HISS gives MnSb2O6 (P-31m) a net spin moment of 0.56 μB/atom. In the lab, it shows a saturation moment per atom of 0.5444 μB (powder, in a saturating field, 2.4 K, pulsed-field magnetisation up to 25 T).
WC predicts that Ti6SnTe2 (P-62m) has a net spin moment of 0.14 μB/atom.
PBEsol+SOC gives ZrVAs2 (P6_3mc) (using the ZrTiAs2 cell parameters) a net spin moment of 0.35 μB/atom.
optB88-vdW+U predicts that MgMnC2O6 (R-3) has a net spin moment of 0.50 μB/atom.